Simulation summary

TiTa2Al2 [P4/mbm] | HSE06 | density of states within about 0.2 eV of the Fermi level: 0.428 states/eV per atom
GaSiP [R3m] | PBEsol | volume: 20.0 Å³/atom
Cu2Au [Immm], same cell size and shape as Pd2Au | HSE06 | density of states within about 0.2 eV of the Fermi level: 0.240 states/eV per atom | mean Fermi velocity: 11.79 10⁵ m/s
Y2GaP [C2/m] | N12 | volume: 22.9 Å³/atom
Bi4As2Se3 [P-3m1], ε_[1-100] = -1%, uniaxial | HSE06+D3 (remark: without LO-TO splitting) | top optical phonon: 187 cm-1
Hf4CN3 [Cmmm] | vdW-DF3-opt1 | density of states within about 0.2 eV of the Fermi level: 0.256 states/eV per atom
BaMg2O3 [Immm] | PBE0 | calculated smallest direct gap: 5.673 eV
MgHgZn2O4 [Pmm2] | PET-OMAD-S+D3(BJ) (machine-learned potential) | bulk modulus: 128 GPa
GeSi5 [C2/m] | GFN1-xTB (tight binding) | lowest optical phonon at the zone centre (negative if imaginary): 73.16 cm⁻¹
Rh2Sn3Pb [Fmm2], at 6 GPa | r2SCAN (remark: without LO-TO splitting) | top optical phonon: 238 cm-1
Cs2KRbTe2 [P-4m2] | MACE-MPA-0 (machine-learned potential) | volume: 54.4 Å³/atom
β-indium monoselenide [P63/mmc], ε_[11-20] = -0.5%, uniaxial | rVV10 (remark: without LO-TO splitting) | top optical phonon: 212 cm-1; vs observed: unstrained InSe (P63/mmc): highest zone-centre phonon 227 cm⁻¹ (micro-Raman at room temperature)
ordered Ge0.75Sn0.25 [R3m] | r2SCAN | density: 5.403 g/cm³ | mean distance to the nearest neighbour: 2.510 Å | lattice constant a: 4.180 Å | lattice constant c: 20.51 Å | mean distance from the Sn site to its 4 nearest neighbours: 2.611 Å
silicon [C2/m], ε_[100] = -1%, uniaxial | vdW-DF2 | calculated band gap: 0.41 eV; vs observed: unstrained Si (diamond cubic, Fd-3m): band gap 1.12 eV (300 K, absorptance spectroscopy with Tauc analysis)
MgNb2O6 [C2/m] | PBEsol | elastic Debye temperature: 460.6 K
CaNbO3 [R-3c] | TASK | density of states within about 0.4 eV of the Fermi level: 0.313 states/eV per atom
Ir2CdAl [P4/mmm] | PBEsol | density of states within about 0.2 eV of the Fermi level: 0.348 states/eV per atom | mean Fermi velocity: 6.914 10⁵ m/s | shear modulus (Hill average): 85.01 GPa | Young's modulus (Hill average): 224.6 GPa | elastic constant C11: 317.8 GPa | elastic constant C12: 139.9 GPa
CaMg2Al2 [I4/mmm] | HSE06 | calculated band gap: 0.00 eV
HgSbP [R3m] | HSE06 | calculated band gap: 0.00 eV
Na2TlPS4 [I-42m] | HSE06+BSE | binding energy of the lowest direct exciton: 0.736 eV | refractive index at 589 nm with excitons: 2.469
TiVMoRu [F-43m] | r2SCAN | density: 8.579 g/cm³ | mean distance to the nearest neighbour: 2.649 Å | lattice constant a: 6.118 Å | mean distance from the Ru site to its 8 nearest neighbours: 2.649 Å
ordered AlSe0.5S0.5 [P2/m] | LDA | energy of formation: -0.84 eV/atom
AgScS2 [P-4m2] | vdW-DF | hole mass (harmonic mean over directions): 1.191 m_e
Cs2HfSe3 [Cmcm] | MACE-MPA-0+D3(BJ) (machine-learned potential) | volume: 36.8 Å³/atom